DFT results

formula & symmetry & case & observed & method & remark & computed bandgap energy [eV] \\
\hline
tetragonal Os$_4$MnV$_5$ & P4/mmm, tetragonal & - & - & r²SCAN & - & 0.00 \\
orthorhombic Hg$_4$CdS$_2$Se$_3$ & Imm2, orthorhombic & - & - & LDA & - & 0.00 \\
monoclinic SiP & C2/m, monoclinic & - & SiP (Cmc21): band gap 1.71 eV & CAM-B3LYP & doubtful: differences from other cells or methods may come from unequal k-meshes, smearings or other settings & 4.54 \\
MgTe & F-43m & +0.5% biaxial strain in the (110) plane & unstrained MgTe (F-43m): band gap 3.6 eV & BLYP & - & 2.26 \\
rhombohedral Al$_4$ZnAs$_4$Se & R3m, rhombohedral & - & - & HSE06 & - & 2.15 \\
orthorhombic CdInTlGeTe$_4$ & I222, orthorhombic & - & - & B3LYP+SOC & - & 0.89 \\
trigonal Zn$_2$SSe & P3m1, trigonal & - & - & GW (G₀W₀@PBE) & - & 2.67 \\
rhombohedral Pb$_4$SnSe$_5$ & R$\bar{3}$m, rhombohedral & - & - & HSE06 & - & 0.52 \\